Computed values

HSEsol gives TaSn$_2$VO$_8$ (space group Immm, orthorhombic) a theoretical band gap of 2.08 eV.
PET-OMat-S (machine-learned potential) predicts that TaZr$_3$C$_2$N$_2$ (space group R-3m, rhombohedral) (under biaxial strain of -1% in the (0001) plane) has an energy relative to the unstrained cell of 3.469 meV/atom and a mean in-plane stress, positive in tension of -4.644 GPa.
vdW-DF-cx gives MoSn2S4Se2 (space group P-3m1) a density of states within about 0.2 eV of the Fermi level of 0.300 states/eV per atom.
BEEF-vdW gives SnCuS$_3$ (space group R-3, rhombohedral) a density of states within about 0.2 eV of the Fermi level of 0.695 states/eV per atom.
HISS predicts that WMnB (space group P4/mbm, tetragonal) (remark: doubtful) has a net magnetic moment of 1.31 μB/atom.
r2SCAN+rVV10 predicts that Ti4C2PSe (space group P-6m2) has a theoretical band gap of 0.00 eV.
r2SCAN+D3(BJ)-ATM+SOC gives InIrS$_4$ (space group P2/m, monoclinic) a formation energy of -0.58 eV/atom.
rev-vdW-DF2 gives Ti$_3$S$_4$Te$_2$ (space group P-3m1, trigonal) a formation energy of -1.23 eV/atom.
In the lab, Ni2B (I4/mcm) at ambient pressure shows a volume of 8.82 Å³/atom (diffraction). PBEsol predicts that Ni$_2$B (space group Immm, orthorhombic) (under an applied pressure of 4 GPa) has a volume of 9.1 Å³/atom.
PBEsol gives Pb$_5$Sn$_6$Si$_5$ (space group P3m1, trigonal) a formation energy of 0.29 eV/atom.
When unstrained Ta2C (P-3m1) is measured, the band gap is 0 eV (a metal, no gap). PBEsol predicts that alpha-Ta$_2$C ((11-20) biaxial strain, ε$_∥$ = +3%, ε$_⊥$ = 0) has a theoretical band gap of 0.00 eV.
PET-OMat-S (machine-learned potential) gives Al$_2$Ir$_2$Fe$_2$MnTi (space group I-4, tetragonal) a transverse speed of sound in a polycrystal of 3.087 km/s and an elastic Debye temperature of 434.4 K.
PBEsol gives GaCdCuIr (space group I-4m2, tetragonal) a density of states within about 0.2 eV of the Fermi level of 0.351 states/eV per atom and a mean Fermi velocity of 6.758 10⁵ m/s.
PBEsol+D3(BJ) gives C$_3$H$_6$N$_8$O$_6$ (space group P-1, triclinic) (under an applied pressure of 2 GPa) (remark: doubtful) a hole mass (harmonic mean over directions) of 4.279 m_e.
PET-OMat-S (machine-learned potential) gives NiMoNb$_2$ (space group Fm-3m, cubic) (lattice parameters set to Nb$_2$MoRu values) a bulk modulus of 160 GPa.
PBEsol gives ZnSrS$_2$O$_8$ (space group P-3, trigonal) a bulk modulus of 43 GPa.
r²SCAN gives Pb$_4$STe$_3$ (space group R-3m, rhombohedral) ((0001) biaxial strain, ε$_∥$ = +3%, ε$_⊥$ = 0) a mean electron effective mass of 0.47 m_e.
r²SCAN gives Rb2PdF3Cl (space group Amm2) (remark: doubtful) a hole mass (harmonic mean over directions) of 2.155 m_e.
r2SCAN+SOC gives Nb2GaC MAX phase (space group P63/mmc) (+1% uniaxial strain along [0001]) a density of states within about 0.2 eV of the Fermi level of 0.416 states/eV per atom, an energy relative to the unstrained cell of 0.832 meV/atom and a uniaxial stress, positive in tension of 1.991 GPa.
HSE06 gives Mn2Ir4TlAl (space group P4/mmm) (remark: not the ground state) a theoretical band gap of 0.00 eV.
BEEF-vdW gives Cu$_4$Pd (space group Immm, orthorhombic) a formation energy of -0.06 eV/atom.
LDA gives Nb$_3$B$_2$ (space group P4/mbm, tetragonal) (remark: doubtful: it includes the strain energy of another functional's geometry) a formation energy of -0.68 eV/atom.
HSE06+D3 predicts that SeO$_2$ (space group P2$_1$2$_1$2$_1$, orthorhombic) (under an applied pressure of 2 GPa) has a theoretical band gap of 4.88 eV.
LDA (VWN) gives AlRhRuTi (space group F-43m, cubic) a density of states within about 0.2 eV of the Fermi level of 0.075 states/eV per atom.
SCAN+rVV10 predicts that BiSnCd$_2$Au (space group P3m1, trigonal) (remark: doubtful: it includes the strain energy of another functional's geometry) has a formation energy of 0.01 eV/atom.
r²SCAN gives pyrochlore Sn$_2$Bi$_2$O$_7$ ((110) biaxial strain, ε$_∥$ = +2%, ε$_⊥$ = 0) (remark: doubtful) a hole mass (harmonic mean over directions) of 3.338 m_e.
RPA@r2SCAN predicts that V2Al (space group Fmmm) (remark: doubtful: it includes the strain energy of another functional's geometry) has an energy relative to the I4/mmm structure of 44.84 meV/atom.
r2SCAN+D3(BJ) gives Sn$_2$NbSe$_6$ (space group C2/m, monoclinic) (under an applied pressure of 2 GPa) a volume of 24.0 Å³/atom.
rMS-RPBEl predicts that OsBaF$_6$ (space group R-3m, rhombohedral) (under an applied pressure of 2.5 GPa) has a largest spin moment on one atom of 1.614 μB.
M06-2X predicts that Ga$_4$Se$_3$S (space group P6$_3$mc, hexagonal) ([1-100] axis strained uniaxially by +2.4%) has a theoretical band gap of 3.93 eV.
PET-OMat-S (machine-learned potential) gives In$_4$AuCo$_7$ (space group P-6m2, hexagonal) (remark: without LO-TO splitting) a highest zone-center phonon frequency of 243 cm-1.
BEEF-vdW predicts that HfSb (space group P4/nmm, tetragonal) has a theoretical band gap of 0.00 eV.